rutile O2Sn in P4_2/mnm, at 5 GPa
functional: DFT-PBEsol
volume: 12 Å³/atom
experiment: O2Sn (P42/mnm) at ambient pressure: volume = 11.92 Å³/atom (diffraction)

Al2C2Ca in P2/m
functional: DFT-PBE
energy of formation: 0.1 eV/atom

As2In3P in P3m1
functional: DFT-PBEsol
remark: doubtful
elastic constant C44: 23.63 GPa
Poisson's ratio (Hill average): 0.312
Vickers hardness (empirical estimate): 3.823 GPa
longitudinal speed of sound in a polycrystal: 4.172 km/s
transverse speed of sound in a polycrystal: 2.180 km/s
elastic Debye temperature: 241.2 K

LaO6RuSr2 in R-3
functional: DFT-PBE
energy of formation: -2.4 eV/atom

paraelectric hexagonal GaO3Y
functional: DFT-PBE
theoretical smallest direct gap: 2.780 eV

ordered MoS1.75Se0.25 in P3m1
functional: GFN1-xTB (tight binding)
remark: doubtful: it relaxed to a cell whose proportions differ from the given one's by over 8%
mean electron mass: 0.81 m_e

MoS4Ti in Pm
functional: r²SCAN+rVV10
theoretical band gap: 0.0 eV

Hf3SnO8 in C222
functional: LAK
theoretical band gap: 4.8 eV

Ba2O6TiZr in P4/mmm, +2% biaxial strain in the (001) plane, other dimensions held
functional: PW91
theoretical smallest direct gap: 2.182 eV

AsGaInN in Pm, +1% uniaxial strain along [010]
functional: DFT-PBEsol
volume: 19 Å³/atom

CoFeNiPt in Pmmm, +0.75% uniaxial strain along [010]
functional: DFT-PBEsol
density of states within about 0.2 eV of the Fermi level: 0.730 states/eV per atom
spin polarisation near the Fermi level: -42.20 %
largest spin moment on one atom: 2.837 μB
energy relative to the unstrained cell: 0.329 meV/atom
uniaxial stress, positive in tension: 1.355 GPa

AlB3P4 in Imm2
functional: GFN1-xTB (tight binding)
volume: 19 Å³/atom